DFT results

According to r²SCAN, ZrNb3CrN5 (#160) has a density of states within about 0.2 eV of the Fermi level of 0.405 states/eV per atom, a spin polarisation near the Fermi level of 3.88 % and a largest spin moment on one atom of 2.732 μB.

According to r2SCAN+D3(BJ), CaMn2O8 (#164) has a density of 2.945 g/cm³, a mean distance to the nearest neighbour of 1.655 Å, a lattice constant a of 6.021 Å, a lattice constant c of 4.993 Å and a mean distance from the Ca site to its 6 nearest neighbours of 2.327 Å.

At the N12-SX level, NiSi (#59) shows a density of states within about 0.2 eV of the Fermi level of 0.182 states/eV per atom and a mean Fermi velocity of 8.046 10⁵ m/s.

According to r2SCAN+rVV10, TiSn2NbSe8 (#156) (-1% equibiaxial strain in (0001)) has a volume of 24 Å³ per atom.

At the HSE06+D3(BJ) level, C15H7Cl2N4O2 (#14) (pressure: 0.5 GPa) (remark: doubtful: the cell isn't fully relaxed) shows a mean electron mass of 1.29 electron masses.

At the SevenNet-l3i5 (machine-learned potential) level, Ta3Nb2Rh (P4/mmm) (remark: without LO-TO splitting) shows a top optical phonon of 196 cm⁻¹.

According to mBEEF, PdPt2Si4 (#166) has a density of states within about 0.2 eV of the Fermi level of 0.315 states/eV per atom.

According to LDA, ScF3 (#194) has a theoretical band gap of 4.7 eV.

At the LDA level, Hf3TaAl2C2 (#164) (P-3m1 configuration, 17% heteroatomic pairs) (remark: doubtful: it includes the strain energy of another functional's geometry) shows an energy relative to the P3m1 order of 0.219 meV/atom.

At the LDA level, MgCu4Sn-type MgYNi4 shows a density of states within about 0.2 eV of the Fermi level of 0.818 states/eV per atom.

According to r2SCAN+rVV10, ReVS2Se2 (#187) has a net moment of 0.2 μB per atom.

According to r²SCAN, RuWO4 (#65) has a volume of 11 Å³ per atom.

At the SevenNet-l3i5 (machine-learned potential) level, IrPd2NiSi4 (Pm) shows a bulk modulus of 165 GPa.

At the r²SCAN level, Ru2AgCu3 (#38) (-1.5% axial strain in the [001] direction) shows a lattice constant a of 4.486 Å, a lattice constant b of 2.515 Å, a lattice constant c of 14.16 Å, a density of 10.41 g/cm³, a mean distance to the nearest neighbour of 2.515 Å and a shortest distance from Cu to its first shell of neighbours of 2.515 Å.

At the PET-OMat-S (machine-learned potential) level, In3Al2Ga2Sb2As5 (#8) shows a lowest optical phonon at the zone centre (negative if imaginary) of 37.05 cm⁻¹.

At the GGA-PBEsol level, PaAsSe (#129) shows an energy of formation of -1.2 eV per atom.

According to r²SCAN, Sn5SiGe6 (#156) (-1% equibiaxial strain in (0001)) has a strain normal to the (0001) plane of 0.430 %.

At the HSE level, IrCo2GeSi2 (#38) (remark: doubtful: it relaxed to a cell whose proportions differ from the given one's by over 8%) shows a theoretical band gap of 0.0 eV.

At the PET-OMat-S (machine-learned potential) level, V4Pd5Pt3 (C2) shows an energy of formation of -0.4 eV per atom.

According to PET-OMat-S (machine-learned potential), Pd3Mg7 (Im-3m) has a shear modulus (Hill average) of 18.01 GPa, a Young's modulus (Hill average) of 48.94 GPa, an elastic constant C11 of 83.20 GPa, an elastic constant C12 of 45.03 GPa, an elastic constant C44 of 17.33 GPa and a Poisson's ratio (Hill average) of 0.359.

According to LDA, MgZnS2 (#115) (+1.5% equibiaxial strain in (001)) has a volume of 20 Å³ per atom.

According to r2SCAN+rVV10, SiMnSe4 (#12) has a net moment of 0.5 μB per atom.

According to r2SCAN+rVV10, LaZrNO2 (#24) has a theoretical smallest direct gap of 2.847 eV. Experimentally, LaZrNO2 (Pnma) has a band gap of 2.8 eV.

According to G0W0+BSE, rhombohedral LaOF (remark: doubtful) has a binding energy of the lowest direct exciton of 1.021 eV and a refractive index at 589 nm with excitons of 1.837.

According to GGA-PBEsol, Mn8O (#225) (remark: doubtful) has an elastic constant C44 of 170.5 GPa, a largest spin moment on one atom of 2.040 μB, a Poisson's ratio (Hill average) of 0.244, a longitudinal speed of sound in a polycrystal of 7.106 km/s, a transverse speed of sound in a polycrystal of 4.134 km/s and an elastic Debye temperature of 631.3 K.

According to MS1, Pb5BeS3Se3 (#156) has a theoretical band gap of 0.8 eV.

According to GGA-PBEsol, Cu5Ag5Sn2 (#47) has an energy of formation of 0.0 eV per atom.

According to QSGW, CaBi2GeO6 (R3) (on the lattice of CaBi2NbO6) has a theoretical smallest direct gap of 4.647 eV and a median energy of the optical transitions of 8.047 eV.

According to rVV10, C36H30Te6 (#2) has a lowest optical phonon at the zone centre (negative if imaginary) of 16.11 cm⁻¹.

At the r²SCAN level, Tl2TeO4 (#139) shows an energy of formation of -1.0 eV per atom.

At the MS-PBEl level, CsTiI3 (#194) shows a density of states within about 0.2 eV of the Fermi level of 0.742 states/eV per atom, a spin polarisation near the Fermi level of 100 % and a largest spin moment on one atom of 1.552 μB.

According to GGA-PBEsol, MgMnPt2N (P4/mmm) (remark: not the ground state; doubtful) has a density of states within about 0.2 eV of the Fermi level of 0.611 states/eV per atom, a spin polarisation near the Fermi level of -1.72 %, a largest spin moment on one atom of 2.909 μB, a magnetocrystalline anisotropy (positive for an easy axis) of 1.106 meV/atom, a magnetocrystalline anisotropy per volume (positive for an easy axis) of 13.05 MJ/m³ and an orbital moment of the most magnetic element of 0.022 μB.